First-principles data

With PBEsol, we obtain for Ca3O6Ru (C2/m) a net magnetic moment of 0.20 μB per atom.
With r2SCAN-L, we obtain for rock-salt NpP a net magnetic moment of 1.90 μB per atom.
With HISS, we obtain for PtV2SnS8 (P2/m) a net magnetic moment of 0.18 μB per atom.
Calculations on HfMn2S8Zr2 (C2/m) with LDA yield a net magnetic moment of 0.73 μB per atom.
With PBEsol+SOC, we obtain for NiAg (Pmma) a net magnetic moment of 0.12 μB per atom.
When unstrained CoPt (P4/mmm) is measured, the net moment is 1.2 μB/atom. Calculations on fct CoPt (applied [100]–[001] shear of +3.38%) with r2SCAN+SOC yield a net magnetic moment of 1.21 μB per atom.
With HISS, we obtain for Br2CuFeI2 (C2) a net magnetic moment of 0.00 μB per atom.
With PBEsol+SOC, we obtain for Co4CuTi (F-43m) a net magnetic moment of 0.73 μB per atom.
With PBEsol, we obtain for GaMn5 (Cmmm) a net magnetic moment of 0.56 μB per atom.
Calculations on GaPdV6 (Pm-3) with LAK yield a net magnetic moment of 0.29 μB per atom.
Calculations on BaCaMnO4 (I4mm) (uniaxial strain ε = +0.5% along [001]) with PBEsol yield a net magnetic moment of 0.00 μB per atom.
Calculations on Co2Fe9Mn3Ni (Cm) with HSE06 yield a net magnetic moment of 2.68 μB per atom.
With HSE06, we obtain for Pb3ZrTiRuO9 (Amm2) (+2.4% biaxial strain in the (100) plane) a net magnetic moment of 0.13 μB per atom.
With M11, we obtain for Cl4MnSr (P2/m) a net magnetic moment of 0.83 μB per atom.
Calculations on CrRh6Ru (P4/mmm) with AM05 yield a net magnetic moment of 0.22 μB per atom.
Calculations on HfMnAu6 (C2/m) with HSE06 yield a net magnetic moment of 0.58 μB per atom.
Calculations on Fe5Pd3Pt2 (P2/m) with r²SCAN yield a net magnetic moment of 1.76 μB per atom.
Calculations on C12H11Cl3CoN6 (P-1) (at 3 GPa) with SCAN0 yield a net magnetic moment of 0.09 μB per atom.
Calculations on MoAu4 (C2/m) with r2SCAN+SOC yield a net magnetic moment of 0.00 μB per atom.
Calculations on Br6FeNaRb2 (Fm-3m) with vdW-DF2 (remark: not the ground state) yield a net magnetic moment of 0.50 μB per atom.
Calculations on Co5Ga2Mn (I4/mmm) ((110) plane strained biaxially by +2%) with OFR2 yield a net magnetic moment of 1.19 μB per atom.
Calculations on Fe2Se6Sr (P-31m) (P = 1.5 GPa) with PBEsol (remark: doubtful: the cells may differ in a second way, such as a distortion that only some of them made, so their differences needn't come from the stated change) yield a net magnetic moment of 0.18 μB per atom.
With PBEsol, we obtain for CdMnTe2 (R3m) (remark: not the ground state) a net magnetic moment of 1.25 μB per atom.
With MS-B86bl, we obtain for BiNiPd6 (P4/mmm) (uniaxial strain ε = -1% along [001]) a net magnetic moment of 0.25 μB per atom.
With LDA, we obtain for PuGa (Cmmm) a net magnetic moment of 2.47 μB per atom.
Calculations on MnTe4Ti (C2/m) (P = 8 GPa) with r2SCAN+SOC yield a net magnetic moment of 0.56 μB per atom.
With optB88-vdW, we obtain for CrAu5 (C2/m) a net magnetic moment of 0.00 μB per atom.
Calculations on MgMnO6Sn2 (R3) with PBEsol yield a net magnetic moment of 0.50 μB per atom.
With HSE06, we obtain for MnPt5Co6 (Cmmm) a net magnetic moment of 1.54 μB per atom.
Calculations on CsK2MnSe4 (I-42m) with PBEsol yield a net magnetic moment of 0.25 μB per atom.
Calculations on Mn4Co8ZnIn3 (Pm-3m) (-0.5% biaxial strain in the (110) plane) with r²SCAN yield a net magnetic moment of 1.43 μB per atom.
With N12-SX, we obtain for NTiY3 (Pm-3m) (remark: doubtful) a net magnetic moment of 0.79 μB per atom.